DFT results

| Crystal | Space group | Case | Functional | Result | experiment |
|---|---|---|---|---|---|
| Sr2IrZn | R3m | - | rev-vdW-DF2 | interlayer sliding barrier 1.00 meV/Å²; sliding energy barrier (higher value if there are two interlayer gaps) 1.00 meV/Å² | - |
| monoclinic LaNi$_{3}$CuZn intermetallic | P2/m, #10 | - | r2SCAN | lowest antisite pair formation energy 0.00 eV | - |
| TiFe6Ge6 | P6/mmm | - | r2SCAN | shear modulus of elasticity 90 GPa; Young's modulus 222 GPa | - |
| monoclinic In$_{2}$HfS$_{3}$ (indium hafnium sulfide) | P2$_{1}$/m, #11 | - | r2SCAN+rVV10 | bulk modulus 26 GPa | - |
| CaHgO2 | R-3m | - | the study of doping limits (r2SCAN, against HSE06's band edges) | n-type Fermi-level pinning position below the conduction band edge 0.07 eV; p-type doping limit relative to the valence band maximum -0.21 eV | - |
| hexagonal CaPdPb intermetallic | P$\bar{6}$2m, #189 | - | r2SCAN | mean atomic volume 23.2 Å³/atom | volume = 23.00 Å³/atom (diffraction) |
| monoclinic BiAsTe$_{3}$ | P2$_{1}$/m, #11 | - | r2SCAN+rVV10 | mean atomic volume 32.8 Å³/atom | - |
| β-ZnP$_{2}$ | - | Cu$_\text{Zn}$ | the study of a defect in HSE06 (with r2SCAN's lattice and size correction) | donor level below the CBM (HSE06) 1.30 eV; acceptor transition level of the defect above the valence band maximum (HSE06) 0.54 eV; ionisation energy of the defect's deepest level with respect to the nearer band edge (HSE06) 0.54 eV | - |
| Ca5Al2Bi6 | Pbam | - | r2SCAN+rVV10, with faces that a learned potential relaxed and DFT didn't | nanoparticle formation energy ΔE$_{f}$ at a size of 5 nm, using slab models relaxed only with a machine-learned interatomic potential -0.609 eV atom⁻¹ | - |
| hexagonal SrCu intermetallic | P6$_{3}$/mmc, #194 | - | r2SCAN | density ρ 4.03 g/cm^3; energy relative to competing phases -30 meV per atom; cohesive energy 2.92 eV atom⁻¹; total density of states (TDOS) at E$_{F}$ 0.51 per eV per atom | - |
| MnSiO3 | C2/c | - | r2SCAN | formation enthalpy -2.60 eV atom⁻¹ | MnSiO3 (rhodonite, P-1): formation enthalpy = -1320.9 kJ/mol (298.15 K) |
| orthorhombic Ca$_{2}$SnO$_{4}$ (calcium tin oxide) | Pbam, #55 | Fe$_\text{i}$ | r2SCAN | change in cell volume induced by one extra iron atom 15.8 Å^3; change in total magnetic moment of the cell on adding one Fe atom 4 μ_B | - |